First-principles data

With DFT (PBEsol), we obtain for LiNbS2 (P-6m2) a cell volume per atom of 15.6 Å³ per atom. Measurements on LiNbS2 (P63/mmc) find a volume of 15.49 Å³/atom (diffraction).
Calculations on RbLiNb2Se6 (R32) with DFT (PBE) yield a cell volume per atom of 25.0 Å³ per atom.
With DFT (PBEsol), we obtain for ScN (P-6m2) a relative energy E_rel (reference: P63/mmc structure) of 384.4 meV atom⁻¹.
Calculations on NbSe2 (P6_3/mmc) with PBE+D3(BJ) yield a mean density of states in a window of roughly ±0.2 eV centred on E_F of 0.858 states/eV per atom, a Drude plasma energy ħω_p averaged over directions of 3.256 eV, a Drude plasma frequency for light polarized in the basal plane of 3.521 eV, an intraband plasma frequency ω_p (E ∥ c) of 2.647 eV, a ⟨ρλ⟩ (orientational average) of 14.74 10⁻¹⁶ Ω m² and a resistivity–mean free path product in the basal plane of 11.95 10⁻¹⁶ Ω m². Experiment gives NbSe2 (P63/mmc) a plasma energy of 2.71 eV (in the basal plane, conductivity sum rule to 8), a plasma energy of 2.71 eV (in the basal plane, from the integrated optical conductivity, on a single crystal) and a plasma energy of 1.21 eV (along c, conductivity sum rule to 8).
With DFT (PBE), we obtain for TaMo6 (Fmmm) a d_max from Mo to its first coordination shell of 3.231 Å.
With SevenNet-l3i5 (machine-learned potential), we obtain for Zn3PAs (P-6m2) an E_form of -0.16 eV atom⁻¹.
Calculations on InAlO3 (R3c) (+0.5% biaxial strain in the (11-20) plane) with DFT (PBEsol) yield a hole effective mass (harmonic mean over directions) of 2.588 m_e, a strain-induced change in total energy of 0.415 meV atom⁻¹ and an average in-plane normal stress (+ tensile, − compressive) of 1.607 GPa.
Calculations on GeBi2Te4 (R-3m) (-3% (0001) biaxial strain) with r2SCAN+rVV10 yield a cell volume per atom of 31.5 Å³ per atom. Experiment gives unstrained GeBi2Te4 (R-3m) a volume of 29.61 Å³/atom (diffraction).